Simulation summary

Compound & Space group & System & Theory & Remark & Result & measured \\
\hline
ordered Zr$_{0.5}$Hf$_{1.5}$AlN & No. 156 & - & GGA-PBEsol & - & a-axis length 3.178 Å; length of lattice vector c 14.23 Å & - \\
SiCO4 & C2221 & (110) surface, 9.0 Å film & r²SCAN & doubtful: it includes the strain energy of another functional's geometry & γ$_{surf}$ 0.00 J m⁻² & - \\
Ge3BrI5 & P3m1 & In substituting for Ge (site 2 of 3), 16.7% In & GGA-PBE & doubtful & net μ$_{spin}$ per cell 0.278 Bohr magnetons; largest local magnetic moment (spin contribution) 0.082 Bohr magnetons & - \\
W2MoCrN4 & Cm & neutral W vacancy (site 2 of 2), 24-atom cell & GGA-PBEsol & doubtful & net μ$_{spin}$ per cell 2.406 Bohr magnetons & - \\
BiGaTe3 & C2/m & - & TPSS & - & density of states within about 0.4 eV of the Fermi energy 0.474 states/eV per atom & - \\
(100) SrZrO$_3$ surface & No. 62 & 5.8-Å-thick slab & r²SCAN & - & VBM depth below vacuum 5.28 eV & - \\
MgZn$_5$Se$_3$Te$_3$ & No. 156 & neutral Se self-interstitial ($\mathrm{Se_{i}}$), 36-atom host supercell & GGA-PBEsol & - & calculated max. energy gap near E$_F$ 0.566 eV; calculated HOMO-LUMO gap 0.566 eV & - \\
Ge$_2$SiN$_4$ & No. 9 & neutral N self-interstitial ($\mathrm{N_{i}}$), relative to the pure elements, supercell of 28 atoms & LDA & doubtful: it includes the strain energy of another functional's geometry & formation energy E$_f$ 3.20 eV & - \\
ordered In$_{0.5}$Al$_{0.5}$N & No. 8 & Zn-on-Al substitution ($\mathrm{Zn_{Al}}$) (site 1 of 3), 1 in every 9 substituted & GGA-PBE & - & substitution energy 4.00 eV & - \\
Se & No. 152 & neutral Cu interstitial ($\mathrm{Cu_{i}}$), relative to the pure elements, supercell of 27 atoms & SCAN & doubtful: it includes the strain energy of another functional's geometry & formation energy E$_f$ 1.79 eV & - \\
(11-20) Hg$_2$PBr surface & No. 160 & 8.6-Å-thick slab & revPBE & - & VBM depth below vacuum 5.00 eV & - \\
Ba$_3$HfZr$_2$O$_9$ & No. 10 & neutral Hf-on-Zr antisite ($\mathrm{Hf_{Zr}}$), relative to the pure elements, supercell of 30 atoms & LAK & doubtful: it includes the strain energy of another functional's geometry & formation energy E$_f$ -0.59 eV & - \\
AgBiCr2O8 & I-4 & - & GGA-PBE & - & E$_f$ -1.45 eV per atom & - \\
thortveitite (Sc$_2$Si$_2$O$_7$) & - & - & revTPSS & doubtful: it includes the strain energy of another functional's geometry & E$_f$ -3.20 eV per atom & - \\
Ti2HfCN2 & P3m1 & Zr substituting for Hf, 1 in 4 & r²SCAN & - & substitution energy 0.28 eV & - \\
(100) ordered Cd$_{0.2}$Zn$_{0.8}$S surface & No. 119 & 5.9-Å-thick slab & LDA & doubtful: it includes the strain energy of another functional's geometry & γ$_{surf}$ 0.71 J m⁻² & - \\
ordered Sc$_{0.6}$In$_{0.4}$N & No. 71 & - & GGA-PBE & - & m$_e$* 0.30 m_0 & - \\
(100) orthorhombic NiGe surface & - & 8.0-Å-thick slab & WC & doubtful: it includes the strain energy of another functional's geometry & γ$_{surf}$ 2.08 J m⁻² & - \\
PtSeS & P21/c & - & GGA-PBEsol & - & E$_f$ -0.29 eV per atom & - \\
(11-20) TaSiC$_2$ surface & No. 156 & 8.0-Å-thick slab & GGA-PBE & doubtful: it includes the strain energy of another functional's geometry & γ$_{surf}$ 1.96 J m⁻² & - \\
CuI & No. 156 & two-dimensional (2D) nanosheet, 2 monolayers & r2SCAN+D3(BJ) & - & average nearest-neighbor distance 2.577 Å; thickness d from the bottommost to the topmost atom 11.02 Å; mean interlayer spacing ⟨d⟩ 7.201 Å & - \\
Te & No. 221 & - & WC & - & density of states within about 0.4 eV of the Fermi energy 0.584 states/eV per atom & - \\
ordered Hf$_{0.5}$Zr$_{0.5}$VS$_{1.5}$Se$_{2.5}$ & - & two-dimensional (2D) nanosheet & GGA-PBEsol & - & density of states within about 0.4 eV of the Fermi energy 0.436 states/eV per atom; spin polarization P close to the Fermi level 30.90 %; largest local magnetic moment (spin contribution) 0.931 Bohr magnetons; mixing energy relative to isostructural Hf$_2$V$_2$S$_3$Se$_5$ and Zr$_2$V$_2$S$_3$Se$_5$ sheets 0.300 meV per atom & - \\
(0001) MnFe$_2$Ni$_9$ surface & No. 164 & 18.2-Å-thick slab & GGA-PBEsol & - & γ$_{surf}$ 2.44 J m⁻² & - \\
Si & P43212 & - & HSE06@PBE & - & calculated electronic band gap 1.73 eV & Si (cubic, Fd-3m): band gap 1.11 eV \\
ordered Sn$_{0.75}$Ge$_{0.25}$O$_2$ & No. 65 & neutral Sn vacancy ($\mathrm{V_{Sn}}$) (site 1 of 2), 24-atom host supercell & GGA-PBEsol & - & mean radial displacement of the defect's first coordination shell (positive outward) 0.063 Å; greatest distance moved by any host atom 0.113 Å & - \\
InSbNi$_2$O$_6$ & No. 146 & - & GGA-PBE & not the ground state & largest local magnetic moment (spin contribution) 1.579 Bohr magnetons & ordered moment 1.89 μB (trigonal corundum-related Ni3TeO6 type, for Ni, 1.7 K, neutron powder diffraction) \\
(110) MgPb$_4$SnS$_6$ surface & No. 10 & 10.8-Å-thick slab & GGA-PBEsol & doubtful: it includes the strain energy of another functional's geometry & γ$_{surf}$ 0.46 J m⁻² & - \\
Zr$_3$Ti$_2$Si$_3$ & No. 193 & neutral Ti vacancy ($\mathrm{V_{Ti}}$), 32-atom host supercell & GGA-PBE & - & density of states within about 0.4 eV of the Fermi energy 0.646 states/eV per atom & - \\
SiPBr & No. 46 & Te-on-Br substitution ($\mathrm{Te_{Br}}$), 1 in every 10 substituted & PBE+D3(BJ) & - & a-axis length 5.786 Å; b 4.795 Å; length of lattice vector c 11.36 Å; ⟨d⟩ from the doped site to its 2 NNs 2.583 Å; relative variation of the volume per atom -0.691 % & - \\
GaAl$_5$P$_6$ & No. 21 & - & r2SCAN+rVV10 & - & calculated max. energy gap near E$_F$ 1.903 eV; calculated HOMO-LUMO gap 1.903 eV & - \\
ScAlSi$_2$O$_7$ & No. 5 & - & GGA-PBEsol & - & m$_e$* 1.50 m_0 & - \\